## TiNb2Hf2C5 in I4mm
PBE results
remark: doubtful: it includes the strain energy of another functional's geometry
enthalpy of formation: -0.81 eV atom⁻¹

## NiPd3Co4 in Amm2, ε_biax = -3% in the (001) plane
EAM (force field) results
V/N: 12.4 Å3/atom

## Al2GaN3 in Cm, Cm ordering, 44% unlike pairs
PBE results
enthalpy of formation: -1.09 eV atom⁻¹

## MgCdF4 in Cmmm, -3% biaxial strain in the (010) plane
GLLB-SC results
calculated Eg: 8.10 eV

## GeBi2S2Te2, 2D sheet, uniaxially strained in-plane by +1.6%, normal to a shortest lattice vector
r2SCAN results
remark: doubtful
conduction band minimum below the vacuum level: 4.80 eV

## Mo2TaGeSi5 in Cm
PBEsol results
DOS within ~0.2 eV of EF: 0.307 states/eV per atom

## spinel Cr2ZnS4 in Fd-3m, ε_biax = -0.8% in the (001) plane
CHGNet 0.3.0 (machine-learned potential) results
E(ε) − E(0): 0.838 meV/atom
mean in-plane stress σ∥ (positive = tensile): -0.958 GPa

## ordered Mg0.5Zn0.5HfO3 in R3, ε_biax = +1% in the (11-20) plane
HSE06@PBE results
calculated Eg: 5.98 eV

## LaOBiSe2 in P4/nmm
HSE03 results
calculated direct band gap: 1.083 eV

## PbZrBa2O6 in P4/mmm, uniaxial strain ε = +3% along [001]
PBEsol results
average lateral strain: -0.604 %

## MnWS2Se2 in P3m1
PBE results
net magnetization: 0.21 μB/atom

## ordered Hg0.25Zn0.75S0.5Se0.5 in Pmm2
r²SCAN+D3(BJ) results
effective mass of electrons: 0.12 mₑ

## NiBiCa3O6 in C2/c
PBE+U results
lattice parameter along the a axis: 9.975 Å
unit cell dimension b: 9.678 Å
unit-cell parameter c: 6.735 Å
cell angle beta (conventional cell): 95.50 °

## BiCdS2Br in C2/m
r²SCAN+D3(BJ) results
calculated direct band gap: 2.145 eV

## GaP in R-3m, +1% biaxial strain in the (11-20) plane
PBE+D4 results
calculated Eg: 0.71 eV
experimental value: unstrained GaP (F-43m): band gap = 2.26 eV (300 K)

## ordered W0.75Mo0.25S2 in P-6m2
SevenNet-0+D3(BJ) (machine-learned potential) results
V/N: 17.3 Å3/atom

## Pb3Mg in Pm-3m
optB88-vdW results
bulk modulus K: 40 GPa

## FeTiLa2O6 in P4/mmm
PBE results
density: 6.502 g/cm³
mean nearest-neighbor separation: 2.100 Å
lattice parameter along the a axis: 3.909 Å
unit-cell parameter c: 7.980 Å
avg. NN distance at the Ti site (6 neighbors): 1.949 Å

## SiSn in P3m1
PBEsol results
V/N: 27.9 Å3/atom

## NbTaS5 in Amm2
RPBE+SOC results
DOS within ~0.2 eV of EF: 0.559 states/eV per atom

## AlScIn4N6 in P3m1, under an applied pressure of 20 GPa
PBEsol results
lattice parameter along the a axis: 3.332 Å
unit-cell parameter c: 16.14 Å
density: 6.585 g/cm³
mean nearest-neighbor separation: 1.999 Å
shortest In nearest-neighbour distance: 2.057 Å
maximum distance from In to its first-shell neighbors: 2.110 Å

## ordered Mg0.5Zn0.5O in P4mm, uniaxial strain ε = +0.75% along [001]
LDA results
calculated direct band gap: 2.874 eV
experimental value: Mg0.5Zn0.5O (alloy, P63mc): band gap = 4.5 eV (film)

## ZnLi3 in Fm-3m
PBEsol results
density: 2.257 g/cm³
mean nearest-neighbor separation: 2.741 Å
lattice parameter along the a axis: 6.331 Å
avg. NN distance at the Zn site (8 neighbors): 2.741 Å

## Ba3Al2SnO8 in Cm
PBEsol results
enthalpy of formation: -2.63 eV atom⁻¹

## berthierite (FeSb2S4) in Pnma, under an applied pressure of 8 GPa
HSEsol results
calculated direct band gap: 1.655 eV

## Sn5MgO6 in P4mm
MACE-MPA-0+D3(BJ) (machine-learned potential) results
V/N: 17.9 Å3/atom

## GaTe, 2D sheet
PBE results
ionisation energy: 5.30 eV

## Ga2ZnNi in P-3m1
r2SCAN results
DOS(EF): 0.476 states/eV per atom
Fermi velocity averaged over the Fermi surface: 8.435 10⁵ m/s

## HfMnF6 in Fm-3m
PBE results
V/N: 17.7 Å3/atom

## NiPt5Ge2Si2 in Cm, ε_biax = -2% in the (001) plane
PBEsol results
remark: doubtful: it includes the strain energy of another functional's geometry
E(ε) − E(0): 17.95 meV/atom

## RuMo in P-6m2
PET-MAD-S 1.6 (machine-learned potential) results
remark: without LO-TO splitting
highest optical phonon frequency at Γ: 148 cm⁻¹

## 2H-WSe2, under an applied pressure of 4 GPa
rev-vdW-DF2 results
ΔV/V: -6.725 %